Task: estimate the SG4 result for CoSc<sub>3</sub>Hf<sub>3</sub>Sb<sub>2</sub> (P-62m, hexagonal).
Answer: volume 20.6 A^3/atom

Task: estimate the MACE-MPA-0+D3(BJ) (machine-learned potential) result for SiH3Cl (Cmc21) (at 1 GPa) (remark: doubtful: it relaxed to a cell whose proportions differ from the given one's by over 8%).
Answer: volume 15.0 A^3/atom

Q: What does optPBE-vdW give for cubic FeBaO<sub>3</sub> (Pm-3m, cubic) (-1.2% strain applied along the [111] axis)?
A: The net spin moment is 0.70 μ_B/atom.
When unstrained FeBaO3 (cubic perovskite, Pm-3m) is measured, the saturation moment per atom is 0.7 μB (powder, in a saturating field, magnetisation).

Q: What does HSE06 give for delafossite LaCuO2 (R-3m) (-3% biaxial strain in the (11-20) plane)?
A: The computed smallest direct gap is 3.825 eV, the E<sub>strain</sub> is 21.01 meV atom⁻¹ and the average in-plane stress (σ<sub>xx</sub> + σ<sub>yy</sub>)/2 (tensile > 0) is -6.327 GPa.

Q: What does M06-2X give for WSnO<sub>5</sub> (C2, monoclinic) (+1% strain applied along the [010] axis)?
A: The computed smallest direct gap is 7.189 eV.

Task: estimate the BLYP result for Cr<sub>5</sub>Si (Cmmm, orthorhombic).
Answer: computed E<sub>g</sub> 0.00 eV

Task: estimate the r2SCAN result for thortveitite-type Mg2As2O7 (C2/m) (+1% uniaxial strain along [010]).
Answer: volume 11.8 A^3/atom
As measured, unstrained Mg2As2O7 (C2/m) has a volume of 11.77 Å³/atom (diffraction).

Q: What does HISS give for Si<sub>4</sub>CSn<sub>2</sub>Ge (P1, triclinic)?
A: The average DOS within approximately ±0.4 eV of the Fermi level is 0.198 states/eV per atom.

Task: estimate the PBEsol result for MoCs<sub>2</sub>F<sub>5</sub> (P4/mmm, tetragonal).
Answer: ΔE<sub>f</sub> -2.57 eV per atom

Q: What does HSE06 give for lead oxalate (C2/c, monoclinic) (+0.8% (010) biaxial strain)?
A: The computed E<sub>g</sub> is 4.29 eV.

Q: What does HSE06 give for AlKSeS (P-1, triclinic) (ordered P-1 structure with 43% unlike-atom pairs)?
A: The volume is 29.4 A^3/atom.

Q: What does rVV10 give for MnGeI<sub>4</sub> (C2/m, monoclinic) (remark: without LO-TO splitting)?
A: The highest-frequency Γ mode without LO–TO splitting is 166 1/cm.

Q: What does PBEsol give for MoMnPt4Al2 (P4mm)?
A: The ΔE<sub>f</sub> is -0.51 eV per atom.

Q: What does r2SCAN+rVV10 give for NiAlCl6 (C2/m) (+1.5% biaxial strain in the (100) plane)?
A: The maximum atom-resolved spin moment is 0.860 Bohr magnetons, the E<sub>strain</sub> is 2.419 meV atom⁻¹ and the average in-plane stress (σ<sub>xx</sub> + σ<sub>yy</sub>)/2 (tensile > 0) is 1.441 GPa.

Q: What does r2SCAN give for Zn<sub>3</sub>Hg<sub>3</sub>CdTe<sub>7</sub> (R3m, rhombohedral) (+1.2% (0001) biaxial strain)?
A: The E<sub>strain</sub> is 2.267 meV atom⁻¹ and the average in-plane stress (σ<sub>xx</sub> + σ<sub>yy</sub>)/2 (tensile > 0) is 0.929 GPa.

Q: What does GAM give for Sn5S2Se2Te (R3m) (+0.8% biaxial strain in the (10-10) plane)?
A: The computed E<sub>g</sub> is 0.51 eV.